According to PET-MAD-S 1.6 (machine-learned potential), MgZnAsCl [P3m1] (at 1.5 GPa) has a volume of 23.0 Å³/atom.

According to SevenNet-l3i5 (machine-learned potential), Y2Sc2InN5 [I4/mmm] (-0.5% biaxial strain in the (001) plane) has a volume of 13.2 Å³/atom.

At the GFN1-xTB (tight binding) level, TiO2-II (-0.5% biaxial strain parallel to (001)) shows a volume of 9.1 Å³/atom. Experiment gives unstrained TiO2 (P42/mnm) a volume of 10.40 Å³/atom (diffraction).

At the r2SCAN+SOC level, YPtSb [F-43m] (+1% biaxial strain in the (001) plane) shows a volume of 24.0 Å³/atom. In experiments on unstrained YPtSb (F-43m), the volume is 23.05 Å³/atom (diffraction).

According to r2SCAN+rVV10, PbTeO3 [P2_1/m] (-2% axial strain in the [010] direction) has a volume of 16.9 Å³/atom. Measurements on unstrained PbTeO3 (C2/c) find a volume of 17.79 Å³/atom (diffraction).

According to TPSS, CeVO3 [Pm-3m] (remark: doubtful) has a volume of 11.6 Å³/atom. Experimentally, it has a volume of 11.86 Å³/atom (diffraction).

According to MACE-MPA-0 (machine-learned potential), Hf2Ti2NbN5 [Imm2] has a volume of 10.8 Å³/atom.

At the GGA-PBEsol level, Mg2CdSe2S [Cmc21] shows a volume of 25.5 Å³/atom.

According to PET-OMat-S (machine-learned potential), V2S5 [Pmmn] has a volume of 27.3 Å³/atom.

At the PET-MAD-S 1.6 (machine-learned potential) level, Ti4V3MoN4 [Pmm2] (+1.5% biaxial strain parallel to (010)) shows a volume of 12.0 Å³/atom.

According to GGA-PBE, CdHgAsI [R3m] has a volume of 35.4 Å³/atom.

At the r2SCAN+rVV10 level, LaGaSc2O6 [R3] shows a volume of 11.9 Å³/atom.

According to DFT-LDA, Y2ScAlO6 [P-6m2] has a volume of 12.2 Å³/atom.

At the GGA-PBEsol level, MnCoNi2 [Pmmm] (+1.5% biaxial strain parallel to (010)) shows a volume of 10.8 Å³/atom.

At the SevenNet-l3i5 (machine-learned potential) level, PtAu3Bi2Sn2 [P3m1] (at 0.5 GPa) shows a volume of 24.3 Å³/atom.

At the GGA-PBEsol level, Na2Hf3Cl8 [R3m] (+4.5% biaxial strain parallel to (11-20)) shows a volume of 23.9 Å³/atom.

According to r2SCAN meta-GGA, Ba2FeNbO6 [P4/mmm] (P4/mmm before relaxation) (remark: not the ground state) has a volume of 13.5 Å³/atom.

According to SCAN, GaAl2N3 [P3m1] has a volume of 10.7 Å³/atom.

According to GGA-PBE, Ti2PBr [P-6m2] has a volume of 17.1 Å³/atom.

According to GGA-PBEsol, LaBiAl2O6 [R32] has a volume of 10.8 Å³/atom.

According to PBE+D3, ZnSnCSe [I212121] (+1.5% uniaxial strain along [010]) has a volume of 19.8 Å³/atom.

According to GGA-PBEsol, L1₂-ordered AgPt3 has a volume of 15.3 Å³/atom. When it is measured, the volume is 14.83 Å³/atom (diffraction).

According to PBE+D3, InSb (-2% axial strain in the [110] direction) has a volume of 35.6 Å³/atom. As measured, unstrained InSb (F-43m) has a volume of 33.85 Å³/atom (diffraction).

According to PBE+U, CoAl2F9 [Cmcm] has a volume of 13.4 Å³/atom.

According to AM05, PbCd2SSe2 [P-3m1] has a volume of 23.5 Å³/atom.

According to CHGNet 0.3.0 (machine-learned potential), eskolaite (Cr2O3) (-2% biaxial strain parallel to (0001)) has a volume of 10.1 Å³/atom. When unstrained Cr2O3 (R-3c) is measured, the volume is 9.65 Å³/atom (diffraction).

According to Stillinger-Weber (force field), Zn3S2Te [I-4m2] has a volume of 22.8 Å³/atom.

At the rev-vdW-DF2 level, Ge2SiC [P-6m2] (pressure: 6 GPa) shows a volume of 15.2 Å³/atom.

According to rev-vdW-DF2, Sc2Ge2Te5 [P-3m1] has a volume of 28.5 Å³/atom.

According to r2SCAN meta-GGA, Ti2Ta2NbVC6 [Amm2] (-4.5% uniaxial strain along [001]) has a volume of 10.2 Å³/atom.

At the GGA-PBE level, Ni3Sb [Pmmn] shows a volume of 13.3 Å³/atom. Experimentally, Ni3Sb (Pmmn) has a volume of 13.02 Å³/atom (diffraction).

At the MACE-MPA-0 (machine-learned potential) level, Ni5CuSb2 [Amm2] shows a volume of 13.2 Å³/atom.